1. AlMn2B2 MAB phase in Cmmm, No. 65: r2SCAN (remark: doubtful: it includes the strain energy of another functional's geometry) formation energy -0.36 eV/atom
2. Al2AsN in Cm, No. 8: PBE (remark: doubtful: it includes the strain energy of another functional's geometry) formation energy -0.70 eV/atom
3. ordered In0.25Ga0.75Sb in Amm2, No. 38: PBE+D3 formation energy -0.16 eV/atom
4. ZnTe (zinc telluride) in F-43m, No. 216: PBE+D3(BJ) formation energy -0.38 eV/atom [lab value: formation enthalpy -119.2 kJ/mol (experimental value from handbooks)]
5. intermetallic Ru2CoCuAl2 in P4/mmm, No. 123: SevenNet-0 (machine-learned potential) formation energy -0.29 eV/atom
6. intermetallic Mn6IrPt in P-6m2, No. 187: MACE-MPA-0 (machine-learned potential) formation energy -0.18 eV/atom
7. Pb2BiTaO6 in P4/mmm: PBEsol formation energy -1.58 eV/atom
8. Co2GeSi in Pmn21: revPBE (remark: doubtful: it includes the strain energy of another functional's geometry) formation energy -0.29 eV/atom